Simulation summary

At the r2SCAN meta-GGA level, AlBN2 (Pmm2) (remark: doubtful: it includes the strain energy of another functional's geometry) shows an enthalpy of formation of -0.93 eV per atom.

According to PET-OMat-S (machine-learned potential), LiZnN (lithium zinc nitride) (P-43m) has an enthalpy of formation of -0.25 eV per atom. In the lab, LiZnN (F-43m) shows a formation enthalpy of -0.475 eV/atom (powder, high-temperature oxide melt drop solution calorimetry).

At the r2SCAN meta-GGA level, CsCl-type CoGa (+1.6% uniaxial strain along [111]) shows an electronic DOS in a window of about ±0.2 eV centered on the Fermi energy of 0.522 states/eV per atom, a Fermi-surface average of vF of 2.600 10⁵ m/s, an E_strained − E_unstrained of 2.020 meV atom⁻¹ and a uniaxial stress (tension positive) of 4.435 GPa.

At the DFT (PBEsol) level, ZrO2 (P42/nmc) (-2.4% uniaxial strain along [001]) (remark: without LO-TO splitting) shows an ω_max(Γ) of 671 cm^-1. In the lab, unstrained ZrO2 (tetragonal, P42/nmc) shows a highest zone-centre phonon of 648 cm⁻¹ (powder, Raman spectroscopy).